## Hf₃Si₃N₈ (C2, No. 5)
r2SCAN meta-GGA results
density: 7.485 g/cm³
mean distance to the nearest neighbour: 1.793 Å
lattice constant a: 9.278 Å
lattice constant b: 7.334 Å
lattice constant c: 6.596 Å
β of the conventional cell: 133.7 °

## tetragonal strontium titanium trioxide
vdW-DF results
lowest optical phonon at the zone centre (negative if imaginary): -162.7 cm⁻¹

## Pt₃TeS₂Se₃, isolated sheet, both in-plane lattice constants changed by +1%
DFT-LDA results
energy relative to the unstrained cell: 1.884 meV/atom
mean in-plane stress, positive in tension: 0.958 N/m

## Co3PdSi4 (R3), at 8 GPa
DFT (PBEsol) results
volume: 11.0 Å³/atom

## MgPdTe4 (P21/c)
rSCAN results
density of states within about 0.4 eV of the Fermi level: 0.430 states/eV per atom

## SiSn (Pm-3m, No. 221)
r2SCAN meta-GGA results
energy of formation: 0.67 eV/atom

## PtNi₃GeSi₃ (Pm, No. 6)
MACE-MPA-0 (machine-learned potential) results
volume: 13.3 Å³/atom

## Ti4SSe7 (Pm)
PBE+D3(BJ) results
volume: 20.8 Å³/atom

## KO₃Br (R3m, No. 160), (0001) plane strained biaxially by -2%
PBE+D3 results
calculated band gap: 3.50 eV

## Ti₄CN₃ (C2/m, No. 12), (001) plane strained biaxially by -1.2%
GFN1-xTB (tight binding) results
energy relative to the unstrained cell: 3.140 meV/atom
mean in-plane stress, positive in tension: -5.082 GPa

## Ge₂SbGaTe₅ (P3m1, No. 156), ordered P3m1 structure with 40% unlike-atom pairs
DFT-LDA results
remark: doubtful: it includes the strain energy of another functional's geometry
energy relative to the P3m1 order with 20% unlike pairs: 5.505 meV/atom

## YSc₂InN₄ (I4/mmm, No. 139), uniaxially strained by -2.4% along [110], zero transverse strain
DFT (PBEsol) results
mean electron mass: 0.30 m_e

## Fe₂InSb (P-6m2, No. 187)
rSCAN results
density of states within about 0.4 eV of the Fermi level: 0.516 states/eV per atom
spin polarisation near the Fermi level: -21.85 %
largest spin moment on one atom: 2.583 μB

## CuBiS₂ (P4/mmm, No. 123), same cell size and shape as NaBiS₂
DFT (PBE) results
mean distance to the nearest neighbour: 2.781 Å
mean distance from the Cu site to its 6 nearest neighbours: 2.858 Å

## Nb₆InPb (Pm-3, No. 200)
DFT (PBEsol) results
lattice constant a: 5.276 Å
density: 9.943 g/cm³
mean distance to the nearest neighbour: 2.705 Å
shortest distance from In to its first shell of neighbours: 2.946 Å
longest distance from In to its first shell of neighbours: 2.946 Å

## CdBeSSe (Cm, No. 8)
PET-OMat-S (machine-learned potential) results
shear modulus (Hill average): 27.99 GPa
Young's modulus (Hill average): 72.79 GPa
Poisson's ratio (Hill average): 0.300
longitudinal speed of sound in a polycrystal: 4.654 km/s
transverse speed of sound in a polycrystal: 2.487 km/s
elastic Debye temperature: 298.2 K

## GeSn5N8 (F-43m), +1.5% uniaxial strain along [001]
r2SCAN meta-GGA results
mean electron mass: 0.12 m_e

## NbSiC₂ (P3m1, No. 156), +2% [11-20] uniaxial strain
DFT (PBE) results
density of states within about 0.4 eV of the Fermi level: 0.239 states/eV per atom

## Li6S2HI (C2), -1.5% biaxial strain in the (001) plane
MACE-MPA-0 (machine-learned potential) results
volume: 18.1 Å³/atom

## WNiSi₄ (R-3m, No. 166), under 2.5 GPa
LAK results
remark: doubtful
density of states within about 0.2 eV of the Fermi level: 0.133 states/eV per atom

## ScGaN₂ (P3m1, No. 156), same cell size and shape as AlGaN₂
HSE06 hybrid DFT results
calculated smallest direct gap: 4.561 eV

## Ti₃C₂ MXene (P6₃/mmc, No. 194)
DFT (PBEsol) results
volume: 12.0 Å³/atom

## spinel trisilicon tetranitride, (110) plane strained biaxially by -0.8%
DFT (PBEsol) results
volume: 8.2 Å³/atom
lab value: unstrained Si3N4 (P63/m): volume 10.40 Å³/atom (295 K, diffraction)

## Na₆AsPO₈ (P23, No. 195), under 5 GPa
r2SCAN meta-GGA results
lattice constant a: 5.814 Å
density: 3.142 g/cm³
mean distance to the nearest neighbour: 1.846 Å
shortest distance from As to its first shell of neighbours: 1.693 Å
longest distance from As to its first shell of neighbours: 1.693 Å
change in volume: -7.018 %